Simulation summary

optB88-vdW gives AuCdLiSn (No. 216) (at the lattice parameters of LiInAuSn) a density of states within about 0.2 eV of the Fermi energy of 0.290 states/eV per atom.
DFT-LDA gives Hf3Ti3C4 (P3m1) a density of states within about 0.2 eV of the Fermi energy of 0.403 states/eV per atom.
DFT (PBE) predicts that TiWCN (R3m) has a density of states within about 0.2 eV of the Fermi energy of 0.337 states/eV per atom and an average v_F of 6.219 10⁵ m/s.
DFT (PBEsol) predicts that ordered Si₀.₇₅Sn₀.₂₅ (No. 225) has a density of states within about 0.2 eV of the Fermi energy of 0.598 states/eV per atom and an average v_F of 11.76 10⁵ m/s.
DFT (PBE) predicts that CN₃Ti₄ (No. 12) (uniaxial strain ∥ [100]: +1.6%) has a density of states within about 0.2 eV of the Fermi energy of 0.359 states/eV per atom.
DFT (PBE) predicts that L12 Fe3Pt (Pm-3m) has a density of states within about 0.2 eV of the Fermi energy of 1.076 states/eV per atom, an average v_F of 2.929 10⁵ m/s, a spin polarisation in the vicinity of the Fermi level of -63.69 % and a maximum atom-resolved spin moment of 2.693 μB. As measured, it has an ordered moment of 2.7 μB (for Fe).
DFT (PBEsol) gives Ca₂O₆TaTi (No. 123) a density of states within about 0.2 eV of the Fermi energy of 0.202 states/eV per atom.
r2SCAN meta-GGA gives RuCoNi2 (Cc) (+1.2% uniaxial strain along [100]) a density of states within about 0.2 eV of the Fermi energy of 1.060 states/eV per atom, a spin polarisation in the vicinity of the Fermi level of -41.09 % and a maximum atom-resolved spin moment of 1.984 μB.
PW91 predicts that AlCoPt (No. 156) (at the lattice parameters of CoPtNi) has a density of states within about 0.2 eV of the Fermi energy of 0.693 states/eV per atom and an average v_F of 4.014 10⁵ m/s.
vdW-DF-C09 gives Ba₂InO₆Re (No. 225) a density of states within about 0.2 eV of the Fermi energy of 0.406 states/eV per atom, a spin polarisation in the vicinity of the Fermi level of 99.39 % and a maximum atom-resolved spin moment of 1.339 μB.
LAK gives θ-TaN (P-6m2) (-2% biaxial strain in the (0001) plane) a density of states within about 0.2 eV of the Fermi energy of 0.022 states/eV per atom, a strain energy per atom of 24.01 meV/atom and an average in-plane stress (tensile positive) of -17.82 GPa.
WC predicts that Au has a density of states within about 0.2 eV of the Fermi energy of 0.285 states/eV per atom, an average v_F of 13.38 10⁵ m/s, a G_VRH of 23.31 GPa, a Hill Young's modulus E_H of 66.94 GPa, a C11 of 190.3 GPa and a C12 of 164.4 GPa. As measured, it has a shear modulus of 28 GPa (hard), a Young's modulus of 77 GPa (298 K, commercially pure), a C11 of 186 GPa (fcc) and a C12 of 157 GPa (fcc).
DFT (PBE) gives a sheet of WZrS4 (on the lattice of WMoS4) a density of states within about 0.2 eV of the Fermi energy of 0.460 states/eV per atom.
DFT (PBE) predicts that Hf3ZrTiN5 (Imm2) (-0.75% biaxial strain in the (001) plane) has a density of states within about 0.2 eV of the Fermi energy of 0.335 states/eV per atom, a strain energy per atom of 2.116 meV/atom and an average in-plane stress (tensile positive) of -3.996 GPa.
AM05 predicts that ordered Mn₃In₀.₅Ga₀.₅C (No. 123) ((001) biaxial strain, ε = +1.5%) has a density of states within about 0.2 eV of the Fermi energy of 1.078 states/eV per atom, a spin polarisation in the vicinity of the Fermi level of -26.80 % and a maximum atom-resolved spin moment of 2.392 μB.
AM05 gives MnCoB2 (I-4m2) a density of states within about 0.2 eV of the Fermi energy of 0.647 states/eV per atom, a spin polarisation in the vicinity of the Fermi level of 36.04 % and a maximum atom-resolved spin moment of 1.494 μB.
DFT (PBE) predicts that NbTaTe₅ (No. 6) has a density of states within about 0.2 eV of the Fermi energy of 0.721 states/eV per atom.
DFT (PBE) predicts that Ga₂La (No. 191) has a density of states within about 0.2 eV of the Fermi energy of 0.528 states/eV per atom and an average v_F of 4.793 10⁵ m/s.
DFT-LDA predicts that Cu₂PdSn (No. 11) has a density of states within about 0.2 eV of the Fermi energy of 0.361 states/eV per atom.
DFT (PBEsol) gives AlTa (No. 65) a density of states within about 0.2 eV of the Fermi energy of 0.343 states/eV per atom, an average v_F of 5.811 10⁵ m/s, a G_VRH of 70.75 GPa, a Hill Young's modulus E_H of 185.1 GPa, a Poisson's ratio (Voigt–Reuss–Hill average) of 0.308 and an aggregate compressional wave velocity V_P of 4.934 km/s.
r2SCAN meta-GGA gives SiTi (No. 65) ((001) biaxial strain, ε = +1.5%) a density of states within about 0.2 eV of the Fermi energy of 0.557 states/eV per atom and an average in-plane stress (tensile positive) of 2.925 GPa.
SCAN predicts that Na4AgTl3 (P-4m2) (remark: doubtful) has a density of states within about 0.2 eV of the Fermi energy of 0.377 states/eV per atom.
DFT-LDA gives AuCs₂F₆Pd (No. 225) a density of states within about 0.2 eV of the Fermi energy of 0.301 states/eV per atom.
DFT-LDA gives MoReS4 (P-6m2) a density of states within about 0.2 eV of the Fermi energy of 0.574 states/eV per atom and a maximum atom-resolved spin moment of 0.001 μB.